## Ga2TiO5 [#15]
GFN1-xTB (tight binding) results
volume: 10 Å³ per atom

## FeB-type zirconium monosilicide
PBE results
density of states within about 0.4 eV of the Fermi level: 0.311 states/eV per atom

## PbSi2CGe2 [#156]
PBE results
volume: 21 Å³ per atom

## LaScB2O6 [#148]
MACE-MPA-0 (machine-learned potential) results
lowest optical phonon at the zone centre (negative if imaginary): 74.30 cm⁻¹

## ferroelectric orthorhombic hafnia, -1.6% [010] uniaxial strain
PBEsol results
lattice constant a: 5.235 Å
lattice constant b: 4.918 Å
lattice constant c: 5.042 Å
density: 10.77 g/cm³
mean distance to the nearest neighbour: 2.041 Å
shortest distance from O to its first shell of neighbours: 2.010 Å
measured: unstrained HfO2 (tetragonal, P42/nmc): density 10 g/cm³ (high-temperature form)

## NaCoF4 [#65], biaxial ε_∥ = -1.5%, (001) plane
PBEsol results
magnetic moment: 0.7 μB per atom

## silicon carbide [#156], biaxial ε_∥ = +0.75%, (0001) plane
PBE results
energy relative to the unstrained cell: 2.058 meV/atom
mean in-plane stress, positive in tension: 4.211 GPa

## Ta3WMo3 [#160]
EAM (force field) results
remark: without LO-TO splitting
highest zone-center phonon: 228 cm⁻¹

## NbW [#221]
PBEsol results
volume: 16 Å³ per atom

## TaSi7C8 [#160]
PET-OMat-S (machine-learned potential) results
lowest optical phonon at the zone centre (negative if imaginary): 59.85 cm⁻¹

## CdGeNAs [P3m1], at 3 GPa
r2SCAN results
volume: 19 Å³ per atom

## Li2TaVO6 [#148], in the Li2TaPO6 lattice
PBE results
mean distance to the nearest neighbour: 1.860 Å
mean distance from the V site to its 6 nearest neighbours: 1.845 Å

## RuCoIrSi6 [#156]
optB86b-vdW results
density of states within about 0.2 eV of the Fermi level: 0.365 states/eV per atom

## ZrHf2S4Se2 [#156], biaxial ε_∥ = -1%, (0001) plane
PBE+D3(BJ) results
energy relative to the unstrained cell: 2.440 meV/atom
mean in-plane stress, positive in tension: -1.634 GPa

## hexagonal Na3P [P63/mmc]
PET-OMat-S (machine-learned potential) results
lowest optical phonon at the zone centre (negative if imaginary): 84.09 cm⁻¹

## Ge [I4/mmm]
SevenNet-0 (machine-learned potential) results
remark: without LO-TO splitting
highest zone-center phonon: 228 cm⁻¹
measured: Ge (Fd-3m): highest zone-centre phonon 300 cm⁻¹ (at room temperature, by Raman spectroscopy, on intrinsic Ge)

## MgMnCo2Ag2 [P21/m]
SevenNet-l3i5 (machine-learned potential) results
volume: 15 Å³ per atom

## In4SbAs2P [#111], biaxial ε_∥ = -3%, (110) plane
PBEsol results
volume: 28 Å³ per atom

## iron thiogallate [#111]
PET-OMat-S (machine-learned potential) results
remark: not the ground state
shear modulus (Hill average): 26.29 GPa
Young's modulus (Hill average): 66.78 GPa
elastic constant C11: 73.20 GPa
elastic constant C12: 44.43 GPa
elastic constant C13: 34.65 GPa
elastic constant C33: 64.71 GPa

## SnGeSeTe [#26], biaxial ε_∥ = +1%, (100) plane
LDA results
volume: 27 Å³ per atom

## Cu3In4 [#139], biaxial ε_∥ = +1.5%, (100) plane
r2SCAN results
lattice constant c: 28.05 Å
density: 7.903 g/cm³
mean distance to the nearest neighbour: 2.747 Å
shortest distance from In to its first shell of neighbours: 2.782 Å
longest distance from In to its first shell of neighbours: 3.649 Å
strain normal to the (100) plane: -1.385 %

## tetragonal BTO [#99], biaxial ε_∥ = +1%, (001) plane
PBEsol results
energy relative to the unstrained cell: 2.215 meV/atom
mean in-plane stress, positive in tension: 2.979 GPa

## Zr3Al3C5 [#194], -1.5% [1-100] uniaxial strain
PBE results
density of states within about 0.4 eV of the Fermi level: 0.094 states/eV per atom
energy relative to the unstrained cell: 3.285 meV/atom
uniaxial stress, positive in tension: -5.635 GPa

## Lu2VCrO6 [#123], in the La2VCrO6 lattice
PBE results
mean distance to the nearest neighbour: 2.101 Å
mean distance from the Lu site to its 12 nearest neighbours: 2.763 Å